Computed values

inverse perovskite Ba₃PbO [Pm3̄m], (100)-oriented surface by r2SCAN -> surface energy γ 0.63 J/m^2
BaGaSiH [P3m1] by r2SCAN -> atomic volume 20.8 Å3/atom [observed: volume = 21.11 Å³/atom (diffraction)]
Rb₂AgSbCl₆ [R3̄] by r2SCAN+rVV10 -> ρ 3.53 g/cc, energy relative to competing phases 9 meV/atom, cohesive energy of the solid 3.08 eV per atom
RbBa₃(N₃)Te₃ [P2₁/m] by r2SCAN -> ρ 4.43 g/cc, energy relative to competing phases 16 meV/atom, cohesive energy of the solid 4.13 eV per atom